Within DFT (LDA), a 2D form of ordered LaCI$_{0.5}$Br$_{0.5}$ is found to have an electronic DOS in a window of about ±0.4 eV centered on the Fermi energy of 0.245 states/eV per atom. Hg substituting for In in In2MnFeO6 (P-6m2) (1 in 6) was studied in DFT-PBE (remark: not the ground state), where its electronic DOS in a window of about ±0.4 eV centered on the Fermi energy equals 0.318 states/eV per atom, its spin polarization near E$_F$ equals 1.78 %, its total spin moment per cell equals 23.62 μB and its highest spin magnetic moment among all atomic sites equals 3.090 μB. Within DFT-PBEsol, ZrTaAlC (P-6m2) is found to have an electronic DOS in a window of about ±0.4 eV centered on the Fermi energy of 0.359 states/eV per atom. The neutral Ge vacancy (next to 2 Ge, 4 Si, 4 Ti and 2 W) in orthorhombic TiWSiGe (Pmm2) (32 atoms/cell) was studied in r2SCAN+rVV10, where its electronic DOS in a window of about ±0.4 eV centered on the Fermi energy equals 0.487 states/eV per atom. alpha-ditantalum carbide was studied in DFT-PBEsol, where its electronic DOS in a window of about ±0.4 eV centered on the Fermi energy equals 0.275 states/eV per atom. Within WC, a N substitutional on C (next to 3 Nb and 3 Ta) in trigonal NbTa$_2$C$_3$ (P$\bar{3}$m1) (substitution level 1/12) (remark: doubtful: the k-mesh, or the interpolation on it, may be too coarse) is found to have an electronic DOS in a window of about ±0.4 eV centered on the Fermi energy of 0.308 states/eV per atom. Within SCAN, trigonal Ga$_3$NPAs (P3m1) is found to have an electronic DOS in a window of about ±0.4 eV centered on the Fermi energy of 0.075 states/eV per atom. A Hf substitutional on Ti in Mn$_2$Ti Laves phase (Hf doping level: 25%) was studied in DFT-PBEsol, where its electronic DOS in a window of about ±0.4 eV centered on the Fermi energy equals 1.298 states/eV per atom. Within DFT (LDA), a Sn substitutional on Al (next to 6 Al and 6 Mo) in trigonal Al$_2$Mo$_3$Ti$_3$C$_4$ (P3m1) (Sn doping level: 25%) is found to have an electronic DOS in a window of about ±0.4 eV centered on the Fermi energy of 0.461 states/eV per atom. A neutral Cu-on-Bi antisite in BiCu (P63/mmc) (32-atom cell) was studied in DFT-r2SCAN, where its electronic DOS in a window of about ±0.4 eV centered on the Fermi energy equals 0.377 states/eV per atom. rhombohedral NbSiC$_2$ (R3m) was studied in DFT-PBEsol, where its electronic DOS in a window of about ±0.4 eV centered on the Fermi energy equals 0.402 states/eV per atom. Within r2SCAN+SOC, a neutral native P interstitial in orthorhombic ordered Ta$_{0.5}$Nb$_{0.5}$P (Imm2) (32 atoms/cell) is found to have an electronic DOS in a window of about ±0.4 eV centered on the Fermi energy of 0.316 states/eV per atom. orthorhombic ordered TiSi$_{0.5}$Ge$_{0.5}$ (Pmmm) was studied in DFT-PBEsol, where its electronic DOS in a window of about ±0.4 eV centered on the Fermi energy equals 0.633 states/eV per atom. Within DFT-r2SCAN, an As substitutional on Si (next to 2 Mo, 5 Si and 3 W) in monoclinic ordered W$_{0.5}$Mo$_{0.5}$Si$_2$ (P2$_1$/m) (substitution level 1/16) is found to have an electronic DOS in a window of about ±0.4 eV centered on the Fermi energy of 0.145 states/eV per atom. Within DFT (LDA), Sn6C5Ge (P3m1) is found to have an electronic DOS in a window of about ±0.4 eV centered on the Fermi energy of 0.189 states/eV per atom. Within revPBE, a 2D form of ordered ZrSnS$_2$Te$_{1.5}$Se$_{0.5}$ is found to have an electronic DOS in a window of about ±0.4 eV centered on the Fermi energy of 0.314 states/eV per atom and a mixing enthalpy ΔH$_{mix}$ with respect to ZrSnS$_2$Se$_2$ and ZrSnS$_2$Te$_2$ in the same 2D structure of 1.008 meV/atom. Within DFT-PBEsol, the neutral Pb vacancy in tetragonal PbCa$_6$Sr (P4/mmm) (32 atoms/cell) is found to have an electronic DOS in a window of about ±0.4 eV centered on the Fermi energy of 0.979 states/eV per atom. A neutral Tl antisite on the Pt site in tetragonal Tl$_2$Pt (I4/mcm) (24 atoms/cell) was studied in DFT-PBE, where its electronic DOS in a window of about ±0.4 eV centered on the Fermi energy equals 0.474 states/eV per atom. Within DFT-PBEsol, a neutral Au antisite on the Pt site in L12 Au$_3$Pt (Pm$\bar{3}$m) (32 atoms/cell) (remark: doubtful) is found to have an electronic DOS in a window of about ±0.4 eV centered on the Fermi energy of 0.388 states/eV per atom. Within AM05, the neutral C vacancy in rhombohedral PbGeCSi (R3m) (28 atoms/cell) is found to have an electronic DOS in a window of about ±0.4 eV centered on the Fermi energy of 0.216 states/eV per atom. trigonal PbSiGe$_2$ (P3m1) was studied in LAK, where its electronic DOS in a window of about ±0.4 eV centered on the Fermi energy equals 0.093 states/eV per atom. Within DFT (LDA), orthorhombic Al$_3$NiRu$_2$ (Cmmm) is found to have an electronic DOS in a window of about ±0.4 eV centered on the Fermi energy of 0.316 states/eV per atom. Within DFT-r2SCAN, a W substitutional on Ti in NiAs-type titanium monosulphide (substitution level 1/18) is found to have an electronic DOS in a window of about ±0.4 eV centered on the Fermi energy of 0.606 states/eV per atom. The neutral Al vacancy (site 1 of 2) in orthorhombic Al$_3$MgB$_8$ (Pmmm) (48 atoms/cell) was studied in DFT-PBE, where its electronic DOS in a window of about ±0.4 eV centered on the Fermi energy equals 0.109 states/eV per atom. Within DFT (LDA), a neutral Sc-on-Se antisite in Sc3NSe3 (P-62m) (28-atom cell) is found to have an electronic DOS in a window of about ±0.4 eV centered on the Fermi energy of 0.449 states/eV per atom. Within DFT-r2SCAN, a N substitutional on O in tetragonal LiInO (P4/mmm) (substitution level 1/8) is found to have an electronic DOS in a window of about ±0.4 eV centered on the Fermi energy of 0.193 states/eV per atom. triclinic ordered Hf$_{0.75}$Ti$_{0.25}$N (P$\bar{1}$) (biaxially strained by +1.5% in the (010) plane ({110} in cubic notation)) was studied in DFT-r2SCAN, where its electronic DOS in a window of about ±0.4 eV centered on the Fermi energy equals 0.373 states/eV per atom. Within DFT-PBE, tetragonal Mn$_2$CsP$_2$ (I4/mmm) is found to have an electronic DOS in a window of about ±0.4 eV centered on the Fermi energy of 0.638 states/eV per atom, a spin polarization near E$_F$ of -60.95 % and a highest spin magnetic moment among all atomic sites of 1.799 μB. Experiment gives it an ordered moment of 2.94 μB (for Mn, 3.5 K, neutron powder diffraction). A S substitutional on Sn in orthorhombic ordered Si$_{0.5}$Sn$_{0.5}$ (Pmma) (substitution level 1/16) was studied in PW91, where its electronic DOS in a window of about ±0.4 eV centered on the Fermi energy equals 0.151 states/eV per atom. hexagonal WVTi$_3$Si$_3$ (P6$_3$22) was studied in DFT-r2SCAN (remark: doubtful: the average over energy may be far from the value at the Fermi level itself, and can even change the other way), where its electronic DOS in a window of about ±0.4 eV centered on the Fermi energy equals 0.623 states/eV per atom. Within DFT-PBEsol, the neutral As vacancy in trigonal GaInNAs (P3m1) (36 atoms/cell) is found to have an electronic DOS in a window of about ±0.4 eV centered on the Fermi energy of 0.107 states/eV per atom. Within DFT-PBEsol, a Cd substitutional on Al in S-phase Al$_2$CuMg (substitution level 1/16) is found to have an electronic DOS in a window of about ±0.4 eV centered on the Fermi energy of 0.279 states/eV per atom.